DFT results

DFT (r2SCAN) predicts that LaYO4 (space group P1) (+3% biaxial strain in the (010) plane) (remark: without LO-TO splitting) has a maximum zone-center phonon frequency (no LO-TO splitting) of 843 cm^-1. DFT (r2SCAN) predicts that Al6Pb5 (space group R-3c) (remark: without LO-TO splitting) has a maximum zone-center phonon frequency (no LO-TO splitting) of 289 cm^-1. SevenNet-l3i5 (machine-learned potential) predicts that Li3LaBi2 (space group P-3m1) (remark: without LO-TO splitting) has a maximum zone-center phonon frequency (no LO-TO splitting) of 346 cm^-1. DFT (PBEsol) predicts that Co2 Sn2 Sr1 (space group I4/mmm) (remark: without LO-TO splitting) has a maximum zone-center phonon frequency (no LO-TO splitting) of 249 cm^-1. MACE-MPA-0 (machine-learned potential) predicts that Al1 C1 Sc2 Zr1 (space group P4/mmm) (remark: without LO-TO splitting) has a maximum zone-center phonon frequency (no LO-TO splitting) of 407 cm^-1. MACE-MPA-0 (machine-learned potential) gives Cd2SnO4 (cadmium stannate) (space group Pbam) (biaxial ε∥ = -2.4%, (100) plane) (remark: without LO-TO splitting) a maximum zone-center phonon frequency (no LO-TO splitting) of 581 cm^-1. DFT (r2SCAN) predicts that Ca1 Cl1 O2 Sb1 (space group P2_1/m) (biaxial ε∥ = -2%, (001) plane) (remark: without LO-TO splitting) has a maximum zone-center phonon frequency (no LO-TO splitting) of 649 cm^-1. HSE06+D3 gives InSiS3 (space group P-31m) (+0.5% biaxial strain in the (0001) plane) (remark: without LO-TO splitting) a maximum zone-center phonon frequency (no LO-TO splitting) of 605 cm^-1. PET-OMat-S (machine-learned potential) gives Br1 I5 K2 Mn1 (space group I4mm) (remark: without LO-TO splitting) a maximum zone-center phonon frequency (no LO-TO splitting) of 234 cm^-1. DFT (r2SCAN) gives Al2 As5 Ga2 In1 (space group I-4m2) (-3% axial strain in the [110] direction) (remark: without LO-TO splitting) a maximum zone-center phonon frequency (no LO-TO splitting) of 390 cm^-1. SOGGA predicts that infinite-layer CaCuO2 (biaxial ε∥ = +2%, (100) plane) (remark: without LO-TO splitting) has a maximum zone-center phonon frequency (no LO-TO splitting) of 641 cm^-1. Experimentally, CaCuO2 (infinite-layer, P4/mmm) has a highest zone-centre phonon of 573 cm⁻¹ (film, 300 K, infrared reflectivity). DFT (PBEsol) predicts that Cu6MgAl (space group P-6m2) (remark: without LO-TO splitting) has a maximum zone-center phonon frequency (no LO-TO splitting) of 332 cm^-1. DFT (r2SCAN) gives Ag1 Cd1 Na1 O4 Si1 (space group I-4) (remark: without LO-TO splitting) a maximum zone-center phonon frequency (no LO-TO splitting) of 871 cm^-1. DFT (PBEsol) predicts that MgSnO3 (magnesium metastannate) (space group C2/m) (remark: without LO-TO splitting) has a maximum zone-center phonon frequency (no LO-TO splitting) of 679 cm^-1. DFT (PBEsol) predicts that Co1 Ir1 La1 Ti2 (space group Cmcm) (remark: without LO-TO splitting) has a maximum zone-center phonon frequency (no LO-TO splitting) of 319 cm^-1. DFT (PBEsol) gives LiB (lithium monoboride) (space group P6_3/mmc) (remark: without LO-TO splitting) a maximum zone-center phonon frequency (no LO-TO splitting) of 1405 cm^-1. vdW-DF2 gives MgCd2SeSTe (space group Cm) (remark: without LO-TO splitting) a maximum zone-center phonon frequency (no LO-TO splitting) of 313 cm^-1. DFT (PBEsol) predicts that Ge2 Si5 Sn1 (space group P3m1) (remark: without LO-TO splitting) has a maximum zone-center phonon frequency (no LO-TO splitting) of 466 cm^-1. PET-MAD-S 1.6 (machine-learned potential) gives Au4 Ga1 Hf1 (space group Cmmm) (remark: without LO-TO splitting) a maximum zone-center phonon frequency (no LO-TO splitting) of 156 cm^-1. DFT (r2SCAN) gives Ge1 Nb4 Sc4 Sn3 (space group I4mm) (remark: without LO-TO splitting) a maximum zone-center phonon frequency (no LO-TO splitting) of 249 cm^-1. SevenNet-l3i5 (machine-learned potential) gives AgCu (space group I41/amd) (remark: without LO-TO splitting) a maximum zone-center phonon frequency (no LO-TO splitting) of 189 cm^-1. DFT (PBEsol) predicts that Cu1 Ga1 Hg2 Te4 (space group I-42m) (remark: without LO-TO splitting) has a maximum zone-center phonon frequency (no LO-TO splitting) of 189 cm^-1. DFT (PBEsol) predicts that Cd1 N2 Si1 (space group I-42d) (biaxial ε∥ = -1.2%, (001) plane) (remark: without LO-TO splitting) has a maximum zone-center phonon frequency (no LO-TO splitting) of 903 cm^-1. hybrid DFT (HSE06) predicts that Mg2HgZn2Te5 (space group R3m) (+6.75% shear strain between [0001] and [11-20]) (remark: without LO-TO splitting) has a maximum zone-center phonon frequency (no LO-TO splitting) of 281 cm^-1. hybrid DFT (HSE06) gives F3 Na3 O3 Te1 (space group R3) (at a pressure of 3 GPa) (remark: without LO-TO splitting) a maximum zone-center phonon frequency (no LO-TO splitting) of 825 cm^-1. MACE-MPA-0 (machine-learned potential) predicts that CaAg2 (space group Imma) (remark: without LO-TO splitting) has a maximum zone-center phonon frequency (no LO-TO splitting) of 167 cm^-1. DFT (r2SCAN) predicts that La3Y3Zn3Mg2Al (space group Imm2) (remark: without LO-TO splitting) has a maximum zone-center phonon frequency (no LO-TO splitting) of 226 cm^-1. PET-MAD-S 1.6 (machine-learned potential) predicts that Nb3 Ru1 (space group Immm) (remark: without LO-TO splitting) has a maximum zone-center phonon frequency (no LO-TO splitting) of 224 cm^-1. DFT (r2SCAN) gives BaTiF6 (barium hexafluorotitanate) (space group R-3m) (ε = +2.4% along [11-20], all other strain components zero) (remark: without LO-TO splitting) a maximum zone-center phonon frequency (no LO-TO splitting) of 610 cm^-1. DFT (PBEsol) gives Lu2BiAsO8 (space group C2) (remark: without LO-TO splitting) a maximum zone-center phonon frequency (no LO-TO splitting) of 753 cm^-1. DFT (PBEsol) gives Al1 In1 O6 W1 (space group P-31c) (remark: without LO-TO splitting) a maximum zone-center phonon frequency (no LO-TO splitting) of 807 cm^-1. DFT (PBEsol) predicts that Ag1 Ir1 Ru2 (space group Pmmm) (remark: without LO-TO splitting) has a maximum zone-center phonon frequency (no LO-TO splitting) of 216 cm^-1.